Task: estimate the PET-OMat-S+D3(BJ) (machine-learned potential) result for zirconium replacing hafnium in hafnium titanate (HfTiO₄) (No. 119) (1 in 5).
Answer: substitutional energy 0.43 eV

Task: estimate the r²SCAN+D4 result for Zn₂CdO₃ (100) (No. 36) (10.2 Å film).
Answer: ionization potential 6.57 eV

Q: What does r2SCAN meta-GGA give for an atomically thin sheet of BiSb₅Se₃Te₆ (No. 8) (2 layers) (remark: doubtful)?
A: The EA is 4.37 eV.

Task: estimate the GGA-PBE result for cubic strontium dichloride (111) (16.0 Å film).
Answer: ionization potential 7.32 eV

Task: estimate the PBE0@PBE result for beta-trigermanium tetranitride (0001) (No. 176) (7.8 Å film).
Answer: EA 4.67 eV

Task: estimate the B3LYP result for arsenic replacing selenium in Cd₂SeTe (No. 115) (1 in 8) (remark: doubtful).
Answer: calculated largest energy gap near the Fermi level 0.580 eV

Q: What does r²SCAN+D3(BJ) give for a (100)-oriented film of magnesium metasilicate (MgSiO₃) (about 12 Å thick (on the ordered crystal's own axes), with Se for the outermost O)?
A: The ionization potential is 4.16 eV.

Task: estimate the GGA-PBE result for ZrN (Immm).
Answer: unit-cell edge length a 3.249 Å, b 3.251 Å, c 4.595 Å, ρ_calc 7.200 g/cc, mean distance to the closest neighbouring atom 2.297 Å and avg. distance from Zr to its 6 NNs 2.298 Å
Experimentally, ZrN (cubic, Fm-3m) has a density of 7.09 g/cm³ (298 K).

Task: estimate the GGA-PBEsol result for a (100)-oriented film of Ni₂Ag₃ (about 8 Å thick).
Answer: largest local spin magnetic moment μ_spin 0.320 μ_B

Q: What does GGA-PBE give for a neutral missing nitrogen atom (site 3 of 6) in GaAl₂N₃ (No. 156) (48-atom cell, from the pure elements)?
A: The defect formation enthalpy ΔH_f is 3.63 eV.

Task: estimate the GGA-PBEsol result for a neutral gallium antisite on the aluminum site (next to 10 Al and 2 Ga) in GaAl₆ (No. 12) (35-atom cell).
Answer: N(E) within ~0.4 eV of E_F 0.391 states/eV per atom

Task: estimate the DFT-LDA result for silicon replacing aluminum in cubic Laves phase yttrium dialuminide (1 in 16).
Answer: substitutional energy -0.11 eV

Q: What does GGA-PBEsol give for CoNiSi₂ (010) (No. 31) (15.4 Å film)?
A: The work function is 4.96 eV.

Task: estimate the HSEsol result for Ba₂SrTi₃O₉ (No. 65).
Answer: calculated band gap 3.17 eV

Task: estimate the GGA-PBE result for Ag substituting for Cu in SrCu3Sn4O12 (Im-3) (1 in 6) (remark: doubtful).
Answer: mean dopant–neighbour distance over the 4 closest atoms 2.156 Å

Q: What does DFT-LDA give for an atomically thin sheet of β-gallium monosulfide (3 layers)?
A: The EA is 4.28 eV.

Q: What does PBE0@PBE give for cristobalite-type boron arsenate (100) (4.6 Å film)?
A: The calculated direct gap E_g,dir is 5.445 eV.

Task: estimate the GGA-PBEsol result for SnPbPBr (No. 10).
Answer: ΔH_f -0.37 eV/atom

Task: estimate the HSE06@PBE result for an atomically thin sheet of AgP₂BiSe₆ (No. 148) (4 layers).
Answer: calculated direct gap E_g,dir 2.157 eV
Measurements on AgP2BiSe6 (R-3) find a smallest direct gap of 1.67 eV (at 20 K, by thermoreflectance, on a thin flake).

Task: estimate the MACE-MPA-0 (machine-learned potential) result for Al₄SnSiO₁₀ (No. 38).
Answer: Hill-averaged shear modulus G_H 91.66 GPa, polycrystalline Young's modulus (Hill) 237.7 GPa, Γ-point frequency of the computational cell's topmost phonon branch 893.0 cm^-1, mixing enthalpy with respect to Cmcm Al₂SiO₅ and Cmcm Al₂SnO₅ 14.04 meV atom⁻¹, Poisson's ratio (Voigt–Reuss–Hill average) 0.296 and speed of sound (longitudinal, polycrystalline) 8.745 km/s

Task: estimate the HSEsol result for a neutral missing cadmium atom in CdZnS₂ (No. 156) (36-atom cell).
Answer: calculated largest energy gap near the Fermi level 1.911 eV, calculated electronic gap between occupied and empty levels 0.192 eV and largest local spin magnetic moment μ_spin 0.282 μ_B

Q: What does PET-OMAD-S (machine-learned potential) give for Hf3NbN4 (C2/m) (remark: without LO-TO splitting)?
A: The highest Γ-point phonon frequency is 569 cm^-1.

Q: What does GGA-PBEsol give for sodium hydride (NaH) (No. 225)?
A: The mean atomic volume is 13.7 Å3/atom.
In the lab, it shows a volume of 14.53 Å³/atom (diffraction).

Q: What does revPBE+D3 give for Bi₄Se₃Te₃ (No. 12) (remark: doubtful: it includes the strain energy of another functional's geometry)?
A: The ΔH_f is -0.30 eV/atom.